First-principles data

Calculations on ScHCl (space group R-3m, No. 166) with r²SCAN+D3(BJ) yield a unit cell dimension a of 3.468 Å and a lattice constant c of 26.32 Å. With r2SCAN, we obtain for Sn4CdTe5 (space group I4/m, No. 87) a unit cell dimension a of 9.968 Å, a lattice constant c of 6.323 Å, a volumetric mass density of 6.476 g/cm3, an average nearest-neighbor distance ⟨dNN⟩ of 3.107 Å and a mean nearest-neighbour (NN) distance of cadmium for a coordination number of 6 of 3.104 Å. Calculations on a Pb-for-Ga substitution (Pb_Ga) in α-GaAgO2 (on 1 of 13 sublattice sites) with r2SCAN yield a unit cell dimension a of 3.018 Å, a lattice constant c of 18.77 Å, an average distance from the impurity site to the 6 nearest atoms of 2.204 Å and a lattice volume change on a per-atom basis of 3.065 %. With PBEsol, we obtain for NaCl-type CeN a unit cell dimension a of 4.989 Å. Experiment gives it a = 5.021 Å (B1). Calculations on Br substituting for Se (site 4 of 6) in HfZr3Se6Te2 (space group Cm) (1 in 24) with r²SCAN+D3(BJ) yield a unit cell dimension a of 26.46 Å, a lattice parameter b of 3.825 Å, a lattice constant c of 6.619 Å, an average distance from the impurity site to the 3 nearest atoms of 2.841 Å and a lattice volume change on a per-atom basis of -0.025 %. With r²SCAN+D3(BJ), we obtain for an As-for-S substitution (As_S) (site 3 of 8) in WNbS4 (space group R3m, No. 160) (on 1 of 24 sublattice sites) a unit cell dimension a of 3.248 Å, a lattice constant c of 73.19 Å, an average distance from the impurity site to the 3 nearest atoms of 2.612 Å and a lattice volume change on a per-atom basis of 0.345 %. Calculations on a Li-for-Ag substitution (Li_Ag) in Ag3Pt (space group Pm-3m, No. 221) (on 1 of 24 sublattice sites) with r2SCAN yield a unit cell dimension a of 4.043 Å, an average distance from the impurity site to the 12 nearest atoms of 2.833 Å and a lattice volume change on a per-atom basis of -0.655 %. Calculations on Pb7MgSe8 (space group P-1, No. 2) with r2SCAN yield a unit cell dimension a of 4.305 Å, a lattice parameter b of 7.509 Å and a lattice constant c of 14.28 Å. With r2SCAN, we obtain for a Re-for-Ta substitution (Re_Ta) in rhombohedral TaBiBa2O6 (on 1 of 4 sublattice sites) a unit cell dimension a of 6.087 Å, a lattice constant c of 14.67 Å, an average distance from the impurity site to the 6 nearest atoms of 1.977 Å and a lattice volume change on a per-atom basis of -0.541 %. Calculations on Li substituting for Mg in MgLa2MnO6 (space group R-3) (1 in 4) with r2SCAN yield a unit cell dimension a of 5.501 Å, a lattice constant c of 13.23 Å, an average distance from the impurity site to the 6 nearest atoms of 2.038 Å and a lattice volume change on a per-atom basis of -0.723 %. Calculations on a W-for-La substitution (W_La) (site 1 of 2) in C-type La2O3 (on 1 of 16 sublattice sites) with r2SCAN yield a unit cell dimension a of 11.28 Å, an average distance from the impurity site to the 6 nearest atoms of 2.200 Å and a lattice volume change on a per-atom basis of -2.704 %. With r2SCAN, we obtain for a Sc-for-Ca substitution (Sc_Ca) in scheelite-type MoCaO4 (on 1 of 8 sublattice sites) a unit cell dimension a of 5.179 Å, a lattice constant c of 11.27 Å, an average distance from the impurity site to the 8 nearest atoms of 2.275 Å and a lattice volume change on a per-atom basis of -2.727 %. With r²SCAN+rVV10, we obtain for a Co-for-Ti substitution (Co_Ti) (site 2 of 2) in Ti4PbZnN2 (space group P-6m2, No. 187) (on 1 of 16 sublattice sites) a unit cell dimension a of 3.087 Å, a lattice constant c of 13.44 Å, an average distance from the impurity site to the 3 nearest atoms of 1.985 Å and a lattice volume change on a per-atom basis of -0.229 %. With r2SCAN, we obtain for Zn3Hg2SeTe4 (space group Cm, No. 8) a unit cell dimension a of 7.612 Å, a lattice parameter b of 4.400 Å, a lattice constant c of 18.12 Å, a volumetric mass density of 6.557 g/cm3, an average nearest-neighbor distance ⟨dNN⟩ of 2.629 Å and a mean nearest-neighbour (NN) distance of selenium for a coordination number of 4 of 2.635 Å. With r2SCAN, we obtain for Rh7Ir (space group Fm-3m, No. 225) a unit cell dimension a of 7.610 Å. With r2SCAN, we obtain for Sn substituting for In in AuAg2In (space group I-4m2) (1 in 8) (remark: doubtful: the k-mesh, or the interpolation on it, may be too coarse) a unit cell dimension a of 4.194 Å and a lattice constant c of 8.375 Å. With r2SCAN, we obtain for Sb substituting for As in La2AsSe (space group I41/amd) (1 in 8) a unit cell dimension a of 6.173 Å, a lattice constant c of 12.37 Å, an average distance from the impurity site to the 6 nearest atoms of 3.161 Å and a lattice volume change on a per-atom basis of 1.226 %. With PBEsol, we obtain for a film, in (100) orientation, of AgPd2Ti2 (≈15-Å-thick layer, indices in the ordered crystal's lattice basis) a unit cell dimension a of 2.888 Å, a lattice parameter b of 7.424 Å, an average nearest-neighbor distance ⟨dNN⟩ of 2.636 Å and a thickness between the outermost atoms of 13.30 Å. With HSE06, we obtain for HfBaS3 (space group R-3c, No. 167) a unit cell dimension a of 7.088 Å, a lattice constant c of 16.98 Å, a volumetric mass density of 5.555 g/cm3, an average nearest-neighbor distance ⟨dNN⟩ of 2.645 Å and a shortest interatomic distance d_min of 2.519 Å. Calculations on an In-for-Nb substitution (In_Nb) in NbAs (space group I41md, No. 109) (on 1 of 18 sublattice sites) with r2SCAN yield a unit cell dimension a of 3.474 Å, a lattice constant c of 11.82 Å, an average distance from the impurity site to the 6 nearest atoms of 2.748 Å and a lattice volume change on a per-atom basis of 1.377 %. Calculations on a Ca-for-Sr substitution (Ca_Sr) (5-fold site) in Sr5O4 (space group I4/m, No. 87) (on 1 of 20 sublattice sites) with r2SCAN yield a unit cell dimension a of 8.300 Å, a lattice constant c of 5.214 Å, an average distance from the impurity site to the 5 nearest atoms of 2.510 Å and a lattice volume change on a per-atom basis of -1.027 %. Calculations on Al3SbAs2 (space group Imm2, No. 44) with PBEsol yield a unit cell dimension a of 4.129 Å, a lattice parameter b of 12.39 Å, a lattice constant c of 5.840 Å, a volumetric mass density of 3.918 g/cm3, an average nearest-neighbor distance ⟨dNN⟩ of 2.492 Å and a mean nearest-neighbour (NN) distance of antimony for a coordination number of 4 of 2.642 Å. With r2SCAN, we obtain for a Sb-for-Ta substitution (Sb_Ta) in trirutile Ta2ZnO6 (on 1 of 8 sublattice sites) a unit cell dimension a of 4.740 Å, a lattice constant c of 9.223 Å, an average distance from the impurity site to the 6 nearest atoms of 1.988 Å and a lattice volume change on a per-atom basis of -0.088 %. With r2SCAN, we obtain for La3Rh2In3 (space group P-62m) a unit cell dimension a of 7.706 Å, a lattice constant c of 3.992 Å, a volumetric mass density of 7.820 g/cm3, an average nearest-neighbor distance ⟨dNN⟩ of 3.032 Å and a shortest interatomic distance d_min of 3.018 Å. With r2SCAN, we obtain for Ag3K3As2 (space group R-3m, No. 166) a unit cell dimension a of 5.981 Å and a lattice constant c of 21.46 Å. Measurements on it find a = 5.99, c = 21.35 Å (diffraction). Calculations on an atomically thin sheet of Sn2O3 with r2SCAN yield a unit cell dimension a of 3.224 Å, a lattice parameter b of 14.92 Å and a thickness between the outermost atoms of 4.931 Å. Calculations on a S-for-O substitution (S_O) in tetragonal Rh2CuO4 (on 1 of 16 sublattice sites) with r2SCAN yield a unit cell dimension a of 6.134 Å, a lattice constant c of 8.404 Å, an average distance from the impurity site to the 4 nearest atoms of 2.191 Å and a lattice volume change on a per-atom basis of 2.743 %. Calculations on a P-for-Se substitution (P_Se) (5-fold site) in CuLaSe2 (space group P21/c, No. 14) (dopant: P, 6.25%) with r2SCAN yield a unit cell dimension a of 6.835 Å, a lattice parameter b of 7.589 Å, a lattice constant c of 7.237 Å, a mean separation between the doped site and its nearest neighbour (NN) of 2.257 Å and a lattice volume change on a per-atom basis of -0.409 %. Calculations on InCsBr3 (space group P-1, No. 2) with r2SCAN yield a unit cell dimension a of 6.216 Å, a lattice parameter b of 8.065 Å, a lattice constant c of 9.377 Å, a volumetric mass density of 3.705 g/cm3, an average nearest-neighbor distance ⟨dNN⟩ of 2.804 Å and a shortest interatomic distance d_min of 2.584 Å. With r2SCAN, we obtain for Rh substituting for Ge in Ni2GeO4 (space group Fd-3m) (1 in 4) a unit cell dimension a of 8.252 Å, an average distance from the impurity site to the 4 nearest atoms of 1.945 Å and a lattice volume change on a per-atom basis of 1.087 %. With r2SCAN, we obtain for a Cl-for-Br substitution (Cl_Br) (next to 3 Mn) in a sheet of Mn2PbBr6 (on 1 of 18 sublattice sites) a unit cell dimension a of 3.992 Å, a lattice parameter b of 21.36 Å, a thickness between the outermost atoms of 3.325 Å, an average distance from the impurity site to the 3 nearest atoms of 2.571 Å and a per-atom area change ΔA/A0 of -0.555 %. Calculations on a Zn-for-Si substitution (Zn_Si) (10-fold site) in W3Si4 (space group I4/mmm, No. 139) (dopant: Zn, 5%) with r2SCAN yield a unit cell dimension a of 3.187 Å, a lattice constant c of 19.01 Å, an average distance from the impurity site to the 10 nearest atoms of 2.635 Å and a lattice volume change on a per-atom basis of 0.330 %.